Calculated properties

GGA-PBEsol gives In2GeSiO7 (space group #8) (+1% (001) biaxial strain) a lattice constant a of 6.647 angstrom, a lattice constant b of 8.834 angstrom, a c of 4.804 angstrom, a crystallographic density D_x of 5.336 g cm⁻³, an average distance from each atom to its closest neighbor of 1.763 angstrom and a min. Si–1NN distance of 1.615 angstrom.

GGA-PBE gives ordered Sn0.25Si0.75O2 (space group #65) (ordered Cmm2 structure) a volume per atom of 9.1 Å3/atom.

GGA-PBEsol predicts that cubic perovskite SrNbO3 (space group Pm-3m) (-1.5% biaxial strain in the (001) plane) has a computed band gap of 0.00 eV.

GGA-PBEsol gives TiCrC (space group R3m) (on the lattice of TiTaC) a computed band gap of 0.00 eV.

rigid-ion Morse (force field) predicts that ZrO2 (zirconia) (space group #29) (+1% (001) biaxial strain) has a volume per atom of 11.6 Å3/atom. Experimentally, unstrained ZrO2 (Pca21) has a volume of 11.28 Å³/atom (diffraction).

r2SCAN+rVV10 predicts that Ba3ZrTi2O9 (space group Pmm2) (at 3 GPa) has a computed minimum direct band gap of 2.919 eV.

PET-MAD-S 1.6 (machine-learned potential) gives Pt3TiSi4 (space group #6) a volume per atom of 15.2 Å3/atom.

GGA-PBEsol predicts that ThAsSe (space group #129) has a volume per atom of 23.4 Å3/atom.

PET-MAD-S 1.6 (machine-learned potential) gives HfTi4CN4 (space group #160) (+1% [11-20] uniaxial strain) a volume per atom of 10.2 Å3/atom.

GFN1-xTB (tight binding) gives WSe3 (tungsten triselenide) (space group #113) (-1.6% (001) biaxial strain) (remark: doubtful: it relaxed to a cell whose proportions differ from the given one's by over 8%) an E_strain of 0.633 meV/atom and an average in-plane stress (tensile positive) of -0.169 GPa.

GGA-PBEsol predicts that antifluorite lithium oxide (+2.4% (110) biaxial strain) (remark: without LO-TO splitting) has a highest optical phonon frequency at Γ of 527 cm^-1. As measured, unstrained Li2O (antifluorite, Fm-3m) has a highest zone-centre phonon of 520 cm⁻¹ (powder, Raman spectroscopy).

WC predicts that TlCdI3 (thallium cadmium triiodide) (space group #63) (in the unit cell of TlGeI3) has a computed minimum direct band gap of 2.055 eV.

GGA-PBEsol gives L12 MnPt3 (space group Pm-3m) a DOS within ~0.2 eV of E_F of 0.808 states/eV per atom, an average v_F of 4.092 10⁵ m/s, a spin polarization P close to the Fermi level of 28.71 %, a maximum local spin moment of 3.686 Bohr magnetons, an isotropically averaged Drude plasma energy of 6.149 eV and a ρ_0λ averaged over transport directions of 7.504 10⁻¹⁶ Ω m². When it is measured, the ordered moment is 3.6 μB (for Mn).

GGA-PBE predicts that VAu4 (space group I4/m) (+1.2% biaxial strain in the (110) plane) has a DOS within ~0.2 eV of E_F of 0.902 states/eV per atom, a spin polarization P close to the Fermi level of 64.63 %, a maximum local spin moment of 1.915 Bohr magnetons, an E_strain of 2.264 meV/atom and an average in-plane stress (tensile positive) of 1.804 GPa. Experimentally, unstrained VAu4 (I4/m) has an ordered moment of 1 μB (for V, pulsed-field magnetization).

HSE06@PBE predicts that Cs2LiInCl6 (space group R-3m) (+1.6% biaxial strain in the (0001) plane) has a computed band gap of 4.72 eV.

GGA-PBEsol gives CdSe (cadmium selenide) (space group #186) (in the unit cell of CdS) an average distance from each atom to its closest neighbor of 2.526 angstrom and a Se-site bond length averaged over the 4 nearest neighbours of 2.526 angstrom.